## monoclinic SnMg2SiN4 (C2), (001)-plane biaxial strain: +2.4%
DFT-PBE results
cell volume per atom: 12.8 Å3/atom

## 2H-CuInO2 (P63/mmc)
PET-OMat-S (machine-learned potential) results
cell volume per atom: 14.2 Å3/atom
expt.: CuInO2 (R-3m): volume 13.60 Å³/atom (diffraction)

## B2 AlNi, (111)-plane biaxial strain: +1.6%
DFT (r2SCAN) results
cell volume per atom: 12.0 Å3/atom
expt.: unstrained AlNi (Pm-3m): volume 11.96 Å³/atom (diffraction)

## Pb2SnTiO6 (Imm2)
DFT-PBE results
cell volume per atom: 13.6 Å3/atom

## La3TiAl2O9 (Cmmm)
DFT (r2SCAN) results
cell volume per atom: 11.3 Å3/atom

## PrAlSn (I41md), +1.5% biaxial strain in the (001) plane
DFT-PBE results
cell volume per atom: 27.0 Å3/atom

## orthorhombic MgB2Ge2 (Pnnm)
DFT (r2SCAN) results
cell volume per atom: 15.5 Å3/atom

## TiPt2PdSi4 (Pm), -1.5% biaxial strain in the (001) plane
PET-OMat-S (machine-learned potential) results
cell volume per atom: 15.1 Å3/atom